compound & symmetry & system & method & theoretical band gap [eV] & experimental value \\
\hline
SbSBr & Pnma, No. 62 & - & PBE0@PBE & 2.93 & band gap 2.2 eV (single crystal, photoconductivity spectrum) \\
HfReS$_2$Se$_2$ & P$\bar{6}$m2, No. 187 & same cell size and shape as MoReS$_2$Se$_2$ & LDA & 0.00 & - \\
3C-SiC & F-43m & -1.2% uniaxial strain along [001] & PBE0 & 2.89 & unstrained SiC (3C, F-43m): band gap 2.39 eV (298 K) \\
SiO$_2$ & P6$_4$22, No. 181 & (0001)-plane biaxial strain: +3% & PBE0@PBE & 8.00 & unstrained SiO2 (amorphous, fused silica): band gap 9.0 eV (298 K) \\
Mg$_3$BiPAs$_2$ & P$\bar{6}$m2, No. 187 & at 1 gigapascals & HSE06 & 0.00 & - \\
HfZrO4 & Pc & - & PBEsol & 3.99 & - \\
SnBi$_2$Te$_4$ & I$\bar{4}$m2, No. 119 & -1% [001] uniaxial strain & PBE & 0.00 & - \\
HfTe$_2$ & P$\bar{3}$m1, No. 164 & (0001)-plane biaxial strain: +2% & rev-vdW-DF2 & 0.00 & - \\
CsSnCl3 & Pm-3m & on the lattice of CsSnBr3 & HSE06 & 2.08 & unstrained CsSnCl3 (cubic perovskite, Pm-3m): band gap 2.83 eV (powder, 300 K, UV-visible diffuse reflectance) \\
Sc3Ga2N5 & I4/mmm & -2.4% biaxial strain in the (001) plane & PBE & 0.44 & - \\
ordered CoGe$_{0.25}$Si$_{0.75}$ & R3, No. 146 & -1% [11$\bar{2}$0] uniaxial strain & PBE & 0.00 & - \\
costibite CoSbS & Pmn2$_1$, No. 31 & (100)-plane biaxial strain: -1% & optB88-vdW & 0.00 & unstrained CoSbS (pararammelsbergite type, Pbca): band gap 0.5 eV (thermal gap, from data above 600 K, resistivity vs temperature) \\
CaMgFeH6 & F-43m & - & LDA & 1.47 & - \\
ordered AlP$_{0.25}$Sb$_{0.75}$ & Pmm2, No. 25 & (001)-plane biaxial strain: +2% & GW (G₀W₀@PBE) & 1.14 & - \\
SrZn$_2$P$_2$ & P$\bar{3}$m1, No. 164 & - & PBE & 0.81 & optical gap 1.7 eV (an indirect gap, at an unstated temperature, from a diffuse-reflectance Tauc plot, on a powder) \\
YInGa$_2$Al$_2$P$_6$ & Cm, No. 8 & (010)-plane biaxial strain: -2.4% & HSE06@PBE & 1.93 & - \\
GaTe & - & ultrathin sheet, biaxially strained in plane by +6% & r2SCAN & 0.97 & - \\
CaCu$_2$Si$_2$ & I4/mmm, No. 139 & - & MS2 & 0.00 & - \\
ordered AlSe$_{0.5}$S$_{0.5}$ & P$\bar{6}$m2, No. 187 & (0001)-plane biaxial strain: +3% & HSE06@PBE & 1.82 & - \\
GaAl2As2Sb & Cm & - & LAK & 1.40 & - \\
Sc$_2$O$_3$ & P$\bar{3}$m1, No. 164 & - & PBEsol & 3.38 & Sc2O3 (Ia-3): band gap 6.0 eV (approximate) \\
ZrWAg$_2$S$_4$ & P3m1, No. 156 & at 0.5 gigapascals & HSE06 & 0.00 & - \\
CaCH2O3Cl & C2/m & +1% biaxial strain in the (001) plane & r2SCAN & 4.05 & - \\
C15 TaV$_2$ & - & +1.5% [001] uniaxial strain & PBE & 0.00 & unstrained TaV2 (C-15, Fd-3m): band gap 0 eV (a metal, no gap) \\